Formula; Space group; Case; experimental value; Theory; Remark; Calculated bandgap [eV]
cinnabar-type mercury selenide; -; -; HgSe (F-43m): band gap = 0.0 eV (zero-gap material); PBE0@PBE; -; 1.63
cubic NiPd2In; F-43m; -; -; LDA; -; 0.00
orthorhombic ordered Sn0.5Si0.5O2; Cmmm; (001) biaxial strain, ε = -3%; -; PW91; -; 2.52
monoclinic Hf3SiO8; P2/m; -; -; GGA-PBE; -; 2.99
trigonal YScInN3; P3m1; uniaxial strain ∥ [0001]: -2%; -; HSE; -; 2.25
Au2CuSn; P21/m; -; -; GGA-PBEsol; -; 0.00
tetragonal ordered Ge0.5Sn2.5N4; I-4; -; -; LDA; -; 0.48
tetragonal BaSrZr2O6; P4/mmm; biaxially strained by +1.5% in the (001) plane, cell otherwise fixed; -; HSE06@PBE; -; 5.02
monoclinic SnSi2GeO8; C2; uniaxial strain ∥ [010]: +2.4%; -; GGA-PBE; -; 3.49
orthorhombic Cs2AuInCl6; Pmn2_1; at p = 2 GPa; -; HSE06@PBE; -; 2.08
alpha-GeTe; R3m; -; band gap = 0.6 eV (distorted rock salt); optB88-vdW; -; 0.65
tetragonal ordered Sn1.5Ge0.5C; I-4m2; +2% strain along [110], no Poisson relaxation; -; r²SCAN; -; 0.00
orthorhombic Hf3GeO8; Cmmm; at p = 6 GPa; -; HSE06@PBE; -; 2.95
NbW; I41/amd; -3% biaxial strain in the (110) plane; -; TPSS; -; 0.00
rhombohedral yttria; R-3c; -; Y2O3 (cubic, Ia-3): band gap = 5.6 eV; GGA-PBEsol; -; 4.40
epsilon-FeSi; P213; -; band gap = 0.06 eV (B20, approximate value); HSEsol; doubtful: the step to a band edge, which was taken from another method's bands, may not hold here; 1.37